First-principles data

The (111) surface of Hf2MoSi2 (P4/mbm) was studied in r²SCAN, where its specific surface energy equals 2.38 J m⁻². MgCN₂ (I4̄2d, No. 122) was studied in r²SCAN, where its K_0 equals 61 GPa. Within HSE06, with r2SCAN's spin-orbit correction, Hg2BeTe3 (Cmc21) is found to have a computed bandgap of the PV cell absorber of 0.98 eV. Within r²SCAN, SrAu2Cd5 (Immm) is found to have a K_0 of 58 GPa. Within G0W0 with the Wannier-Mott model (from r2SCAN), zinc-blende CdS (F4̄3m, No. 216) (remark: with the binding by the Wannier-Mott model) is found to have a computed E_g^opt (G0W0+BSE) of 2.31 eV and a G0W0-BSE energy of the first direct exciton of 2.31 eV. Measurements on it find a band gap of 2.42 eV (sphalerite, 298 K). Ba₃SrN₂F₂ (R3m, No. 160) was studied in r²SCAN, where its average volume per atom equals 21.9 Å³/atom. MnPdO₄ (P2/m, No. 10) was studied in r2SCAN+U, where its magnetic moment equals 0.00 μB per atom. Within r²SCAN, Na₂Li (P4/nmm, No. 129) is found to have an E_form of 0.02 eV atom⁻¹. Within r2SCAN+U, Na₃Cu(CO₃)(PO₄) (P2₁/m, No. 11) is found to have an E_form of -2.04 eV atom⁻¹. ZrNb₃In₂C₂ (P3m1, No. 156) was studied in derived from VASP (r2SCAN) and from the RPA on formation and cohesion (on r2SCAN's orbitals), where its RPA correction to the DFT formation energy equals 0.001 eV atom⁻¹. Within r2SCAN+U, SnV₂O₆ (C2/m, No. 12) is found to have a K_0 of 217 GPa. Li₅Ni₂Fe₅O₁₂ (C2, No. 5) was studied in r²SCAN, where its magnetic moment equals 0.38 μB per atom. A (131) slab of MnPd₆Zn₅ (Cmmm, No. 65) was studied in r²SCAN, where its specific surface energy equals 1.59 J m⁻². Within r²SCAN, Na₃AsS₄ (I4̄3m, No. 217) is found to have a shear modulus μ of 5 GPa and a Young modulus of 15 GPa. Sr₂Cu₆P₅ (I4/mmm, No. 139) was studied in r²SCAN, where its E_form equals -0.53 eV atom⁻¹. BaAl₄Se₇ (Pc, No. 7) was studied in HSE, where its average volume per atom equals 27.0 Å³/atom. When BaAl4Se7 (Pc) is measured, the volume is 25.32 Å³/atom (93 K, diffraction). Within r2SCAN+U, K2MoF5 (C2/c) is found to have a K_0 of 34 GPa. Within r²SCAN, OsGa₂ (Fddd, No. 70) is found to have an average volume per atom of 14.1 Å³/atom. Fe₇Ti₅O₁₈ (P1, No. 1) was studied in r2SCAN+U, where its K_0 equals 189 GPa. Within r2SCAN+DMFT at 600 K with a fixed double counting, Mg₆Fe₂₃ (Fm3̄m, No. 225) is found to have a DMFT magnetic-ion character of the band-edge states (lesser of the two edge values, 0 if there is no gap or a broad band defines it) of 0.00 % and a site-averaged persistent magnetic moment μ_Fe in DMFT of 1.38 μB. A (0001) slab of WRu₅Si₄ (R3̄m, No. 166) was studied in r²SCAN, where its specific surface energy equals 1.46 J m⁻². Within r2SCAN+rVV10, SnSb₂Te₄ (R3̄m, No. 166) is found to have an average volume per atom of 32.7 Å³/atom. Measurements on it find a volume of 31.94 Å³/atom (diffraction). MoRu₂ (Cmcm, No. 63) was studied in r²SCAN, where its K_0 equals 310 GPa. spinel CuTi₂S₄ was studied in GGA-PBEsol, where its D_calc equals 3.97 g/cm³, its decomposition energy ΔE_d (compound minus competing phases) equals -23 meV atom⁻¹ and its DOS(E_F) equals 0.62 per eV per atom.